{"compound": "anti-CdCl2-type Cs₂O (112̄0) surface", "system": "d_slab = 14.4 Å", "experimental value": "Cs2O (R-3m): electron affinity = 0.6 eV", "method": "DFT (PBEsol)", "CBM depth below vacuum [eV]": 1.39}
{"compound": "InBiS₃", "system": "free-standing 2D crystal", "method": "DFT (PBEsol)", "remark": "doubtful", "CBM depth below vacuum [eV]": 4.78}
{"compound": "ZrHfSSe₃", "space_group": "Pm, no. 6", "system": "free-standing 2D crystal, thickness of 2 layers", "method": "HSE06@PBE", "CBM depth below vacuum [eV]": 4.83}
{"compound": "InNaF₄ (112̄0) surface", "space_group": "R3̄m, no. 166", "system": "d_slab = 7.8 Å", "method": "DFT-LDA", "CBM depth below vacuum [eV]": 4.53}
{"compound": "PtK₂H₄ (100) surface", "space_group": "I4/mmm, no. 139", "system": "d_slab = 14.2 Å", "method": "DFT (PBE)", "CBM depth below vacuum [eV]": 2.19}
{"compound": "hexagonal MoTe₂", "system": "free-standing 2D crystal, thickness of 2 layers", "experimental value": "MoTe2 (P63/mmc): electron affinity = 4.14 eV (film, 5.6 nm, UPS valence edge combined with the Tauc gap)", "method": "DFT-LDA", "CBM depth below vacuum [eV]": 4.11}
{"compound": "W4S5Se3", "space_group": "Cm", "system": "sheet, 1 layer", "method": "HSE06@PBE", "remark": "doubtful", "CBM depth below vacuum [eV]": 3.01}
{"compound": "B-Ta2O5", "space_group": "C2/c", "system": "(001) surface, 10.7 Å film", "experimental value": "Ta2O5 (phase not stated): electron affinity = 3.3 eV", "method": "DFT (PBEsol)", "CBM depth below vacuum [eV]": 5.61}
{"compound": "Hf2ZrS6", "space_group": "C2/m", "system": "sheet, 2 layers", "method": "DFT-LDA", "CBM depth below vacuum [eV]": 5.65}
{"compound": "CuPt-type In₀.₅Ga₀.₅As (112̄0) surface", "system": "d_slab = 6.2 Å", "method": "SCAN", "CBM depth below vacuum [eV]": 4.66}
{"compound": "GeAsSe", "system": "neutral selenium on the germanium site (SeGe) (site 1 of 2) in a sheet, 24-atom supercell", "method": "rSCAN", "remark": "doubtful", "CBM depth below vacuum [eV]": 4.28}
{"compound": "cubic Ag2O", "space_group": "Pn-3m", "system": "(111) surface, 5.4 Å film", "method": "DFT (PBEsol)", "CBM depth below vacuum [eV]": 4.66}
{"compound": "AgHF₂ (101̄0) surface", "space_group": "R3̄m, no. 166", "system": "d_slab = 8.9 Å", "method": "HSE06 hybrid DFT", "CBM depth below vacuum [eV]": 4.94}
{"compound": "ordered Hf₀.₅Zr₀.₅O₂ (010) surface", "space_group": "Pc, no. 7", "system": "d_slab = 15.2 Å", "method": "DFT (PBE)", "CBM depth below vacuum [eV]": 3.61}
{"compound": "zinc-blende HgSe", "space_group": "F-43m", "system": "(110) surface, 8.7 Å film", "method": "PBEsol+D3", "CBM depth below vacuum [eV]": 4.57}
{"compound": "ordered Mg₀.₅Cd₀.₅Te (110) surface", "space_group": "I4̄2d, no. 122", "system": "d_slab = 6.9 Å", "method": "DFT (PBEsol)", "CBM depth below vacuum [eV]": 3.60}